At the r²SCAN level, Au3CuSn4 (P2/m) (-1.6% biaxial strain in the (010) plane) shows a density of states within about 0.2 eV of the Fermi energy of 0.314 states/eV per atom, an elastic strain energy of 4.516 meV atom⁻¹ and an average in-plane stress (tensile positive) of -2.080 GPa.
At the GGA-PBEsol level, hexagonal Mo1 N3 W2 (P-6m2) (-3% strain along the [1-100] axis, no transverse cell relaxation) shows a density of states within about 0.2 eV of the Fermi energy of 0.520 states/eV per atom, an elastic strain energy of 20.34 meV atom⁻¹ and an axial stress under uniaxial loading (tensile positive) of -21.99 GPa.
At the r²SCAN level, hexagonal C3 Mo1 W2 (P-6m2) (+2% strain along the [11-20] axis, no transverse cell relaxation) shows a density of states within about 0.2 eV of the Fermi energy of 0.170 states/eV per atom, an elastic strain energy of 8.718 meV atom⁻¹ and an axial stress under uniaxial loading (tensile positive) of 13.15 GPa.
At the rev-vdW-DF2 level, hexagonal tungsten carbide (WC) (P63mc) shows a density of states within about 0.2 eV of the Fermi energy of 0.236 states/eV per atom, a mean carrier speed at the Fermi energy of 3.422 10⁵ m/s, an arithmetic mean of the Voigt and Reuss shear moduli of 64.89 GPa, a Young's modulus (Voigt–Reuss–Hill average) of 180.4 GPa, an elastic stiffness constant C11 of 345.8 GPa and an elastic stiffness constant C12 of 188.4 GPa. Measurements on WC (P-6m2) find a shear modulus of 304 GPa (polycrystal, ultrasonic velocities to 14 GPa) and a Young's modulus of 717 GPa.
According to LDA (VWN), hexagonal S4 W1 Zr1 (P-6m2) (in the unit cell of WMoS4) (remark: doubtful) has a density of states within about 0.2 eV of the Fermi energy of 0.209 states/eV per atom.
At the GGA-PBE level, monoclinic Co2 Ni2 Pt1 Si3 (Pm) shows a density of states within about 0.2 eV of the Fermi energy of 0.681 states/eV per atom, a near-EF spin polarization of -17.05 % and a largest on-site spin moment of 0.823 Bohr magnetons.
According to GGA-PBE, monoclinic Hf1 N5 Ti2 Zr2 (C2/m) has a density of states within about 0.2 eV of the Fermi energy of 0.401 states/eV per atom.
At the GGA-PBE level, trigonal Ge7 K1 Na1 (P3m1) (remark: doubtful) shows a density of states within about 0.2 eV of the Fermi energy of 0.255 states/eV per atom.